Within mTASK, ScCoPtGa (1 1 0) (space group F-43m) (8.7 Å film) is found to have a net spin moment of 0.29 Bohr magnetons per atom. Within r2SCAN meta-GGA, NiCu (space group R-3m) is found to have a net spin moment of 0.31 Bohr magnetons per atom. Ti3VTe8 (space group R-3m) was studied in HSE06+D3(BJ) (remark: doubtful: the cells may be in different spin or electronic states, so their differences needn't come from the stated change), where its net spin moment equals 0.14 Bohr magnetons per atom. Within HISS, the (110) surface of Co2NiB (space group I-4) (11.8 Å film) (remark: doubtful: the cells may differ in a second way, such as a distortion that only some of them made, so their differences needn't come from the stated change) is found to have a net spin moment of 1.02 Bohr magnetons per atom. The (001) surface of FePt3Ga (space group C2/c) (6.6 Å film) was studied in r2SCAN meta-GGA, where its net spin moment equals 0.77 Bohr magnetons per atom. Within HSE06 hybrid DFT, LaFeO3 (11-20) (space group R-3c) (10.9 Å film) is found to have a net spin moment of 1.00 Bohr magnetons per atom. Within HSE06 hybrid DFT, the (010) surface of Co4Pt3Ni (space group Immm) (9.3 Å film) (remark: doubtful: the cells may be in different spin or electronic states, so their differences needn't come from the stated change) is found to have a net spin moment of 1.30 Bohr magnetons per atom. LaCoNiP2 (space group I-4m2) was studied in r2SCAN meta-GGA, where its net spin moment equals 0.34 Bohr magnetons per atom. Fe7Ni2 (0001) (space group P-3m1) (21.9 Å film) was studied in r2SCAN-L, where its net spin moment equals 2.26 Bohr magnetons per atom. Within HSE06 hybrid DFT, IrF4 (space group Fdd2) is found to have a net spin moment of 0.20 Bohr magnetons per atom. Within HSE12s, FeCo3Ga2 (space group P4/mmm) (remark: doubtful: the cells may be in different spin or electronic states, so their differences needn't come from the stated change) is found to have a net spin moment of 1.37 Bohr magnetons per atom. Fe2Hf3Si4 (0 1 0) (space group C2/m) (7.8 Å film) was studied in HSEsol, where its net spin moment equals 0.52 Bohr magnetons per atom. Tb2BiO2 (space group I4/mmm) was studied in DFT (PBEsol), where its net spin moment equals 2.38 Bohr magnetons per atom. Within r2SCAN meta-GGA, La3MnGaS7 (space group P6_3) (remark: not the ground state) is found to have a net spin moment of 0.42 Bohr magnetons per atom. Fe2AlB2 MAB phase was studied in optB88-vdW, where its net spin moment equals 0.47 Bohr magnetons per atom. Measurements on it find a saturation moment per atom of 0.5 μB (orthorhombic AlFe2B2 type, powder, SQUID magnetometry). NbCo5 (1 0 0) (space group Cmmm) (7.1 Å film) was studied in r2SCAN meta-GGA, where its net spin moment equals 1.22 Bohr magnetons per atom.